Compound & Symmetry & System & Method & Remark & Result & measured \\
\hline
TlGaTe$_{2}$ & I4/mcm & - & DFT (PBEsol) & without LO-TO splitting & maximum zone-center phonon frequency (no LO-TO splitting) 220 cm-1 & - \\
PbCdSSe & R3m & +1.5% biaxial strain in the (0001) plane & rev-vdW-DF2 & - & volume per atom 25.2 A^3/atom & - \\
MoSSe & P$\bar{3}$m1 & - & HSE06@PBE & - & calculated band gap 1.21 eV & MoSSe (P3m1): optical gap = 1.78 eV (film, 1 layer, 0 K, photoluminescence of the neutral exciton) \\
CrB-type MnB & - & - & DFT (PBE) & - & DOS(E$_{F}$) 0.477 states/eV per atom; ⟨v$_{F}$⟩ 3.143 10⁵ m/s; electron spin polarization in an energy window around E$_{F}$ 3.20 %; max. atomic spin moment m$_{s}$ 1.722 Bohr magnetons & - \\
NiTiO$_{3}$ & R3c & +2% biaxial strain in the (0001) plane & rigid-ion Morse (force field) & - & volume per atom 10.4 A^3/atom & unstrained NiTiO3 (R-3): volume = 10.08 Å³/atom (diffraction) \\
SnSi3C4 & P3m1 & +2% biaxial strain in the (0001) plane & DFT (PBEsol) & - & volume per atom 12.1 A^3/atom & - \\
ZrPtAs$_{2}$Br$_{2}$ & Pm & on the lattice of ZrPtP2Br2 & rVV10 & - & nearest-neighbor distance averaged over all atoms 2.610 angstrom; average distance from the As site to its first coordination shell 2.584 angstrom & - \\
CuGaOTe & P3m1 & at 1.5 GPa & SCAN & - & density of states within about 0.2 eV of the Fermi energy 0.448 states/eV per atom; ⟨v$_{F}$⟩ 4.753 10⁵ m/s & - \\
Sc$_{2}$InGa$_{2}$N$_{5}$ & Immm & - & PET-MAD-S 1.6 (machine-learned potential) & - & volume per atom 10.9 A^3/atom & - \\
Co$_{3}$NiSi$_{4}$ & R3 & -2% biaxial strain in the (0001) plane & DFT (PBEsol) & - & density of states within about 0.2 eV of the Fermi energy 0.395 states/eV per atom; ⟨σ$_{∥}$⟩ (tension positive) -9.344 GPa & - \\
AgTaO$_{3}$ & R$\bar{3}$c & +1.5% uniaxial strain along [1-100] & DFT (PBEsol) & - & total energy per atom referenced to zero strain 1.482 meV per atom; applied uniaxial stress (σ > 0 for tension) 2.794 GPa & - \\
Cs$_{4}$I$_{3}$Br & Im$\bar{3}$m & at 6 GPa & DFT (PBE) & - & lattice parameter a 8.392 angstrom; mass density 5.577 g cm⁻³; nearest-neighbor distance averaged over all atoms 3.634 angstrom; shortest Br nearest-neighbour distance 3.634 angstrom; distance from Br to its farthest first-shell neighbor 3.634 angstrom; change in cell volume -24.64 % & - \\
GaTaC$_{2}$ & P6$_{3}$mc & - & DFT (PBE) & - & volume per atom 14.0 A^3/atom & - \\
NiAg$_{3}$ & Cmmm & - & PET-OMat-S (machine-learned potential) & - & formation energy from the elements 0.17 eV atom⁻¹ & - \\
Zn$_{2}$SSe & P3m1 & - & DFT (PBE) & - & volume per atom 22.0 A^3/atom & - \\
In$_{2}$SeS & - & freestanding sheet & PBE0@PBE & - & IP 6.36 eV & - \\